Calculated properties

half-Heusler NiMnSb / optB86b-vdW / spin moment of Mn 3.59 μB / spin moment of Ni 0.29 μB [experiment: ordered moment = 3.85 μB (for Mn, XMCD sum rules), ordered moment = 0.19 μB (for Ni, 15 K, polarized neutron scattering)]
cubic chromium silicide Cr$_{3}$Si [Pm-3n] / RPBE / elastic constant C33 459 GPa / elastic constant C44 138 GPa / elastic constant C66 138 GPa [experiment: C44 = 128.7 GPa (single crystal, ultrasonic wave speeds)]
BiAgCs$_{2}$Cl$_{6}$ double perovskite / PBEsol / isotropic shear modulus 10.0 GPa / isotropic Young's modulus 27.1 GPa / isotropic Poisson's ratio 0.350 / elastic constant C11 48.5 GPa / elastic constant C12 20.8 GPa / elastic constant C13 20.8 GPa [experiment: C11 = 42.8 GPa (single crystal, 293 K, Brillouin light scattering), C12 = 21.2 GPa (single crystal, 293 K, Brillouin light scattering)]
monoclinic BiCsGeS$_{4}$ [P2$_{1}$/c] / optB86b-vdW / lattice constant a 6.552 Å / lattice constant b 6.833 Å / lattice constant c 18.961 Å / cell angle β 111.59 degrees